Calculated properties

r²SCAN+rVV10 run on Ba₂Sb₂Te₃ (R3̄m, No. 166) finished: volume per atom = 43.2 Å^3/atom
r²SCAN+rVV10 run on In2S (P63/mmc) finished: volume per atom = 24.7 Å^3/atom
r²SCAN+rVV10 run on AcSbS₃ (P2₁/c, No. 14) finished: volume per atom = 25.9 Å^3/atom
DFT (r2SCAN) run on Y2Zn2TaN5 (Pm) finished: volume per atom = 13.4 Å^3/atom
r²SCAN+rVV10 run on Yb₂La₂Te₅ (P2₁/m, No. 11) finished: volume per atom = 33.5 Å^3/atom
hybrid DFT (HSE06) run on MgAl2O4 (Imma), no spin finished: volume per atom = 9.2 Å^3/atom; vs measured: MgAl2O4 (Fd-3m): volume = 9.45 Å³/atom (diffraction)
DFT (r2SCAN) run on Ni₄ErB (P6/mmm, No. 191) finished: volume per atom = 11.9 Å^3/atom
r²SCAN+U run on HfTiO4 (P21/c) finished: volume per atom = 10.8 Å^3/atom
r²SCAN0 run on SmLa₂Ca₈O₉ (Cmmm, No. 65) finished: volume per atom = 16.2 Å^3/atom
r²SCAN+rVV10 run on soddyite (U₂SiO₈·2H₂O) finished: volume per atom = 12.5 Å^3/atom; vs measured: volume = 12.83 Å³/atom (diffraction)
DFT (r2SCAN) run on NbZnN (Amm2, No. 38) finished: volume per atom = 12.3 Å^3/atom
r²SCAN+U run on CuAg₂O₂ (Immm, No. 71) finished: volume per atom = 12.9 Å^3/atom
DFT (r2SCAN) run on Ga₈Si (Cmce, No. 64) finished: volume per atom = 19.0 Å^3/atom
DFT (r2SCAN) run on Ta₃Te (P4/nmm, No. 129) finished: volume per atom = 21.2 Å^3/atom
DFT (r2SCAN) run on NiBa₂As₂ (Immm, No. 71) finished: volume per atom = 26.4 Å^3/atom
DFT (r2SCAN) run on Ta₂ZnN₄ (Pnma, No. 62) finished: volume per atom = 11.6 Å^3/atom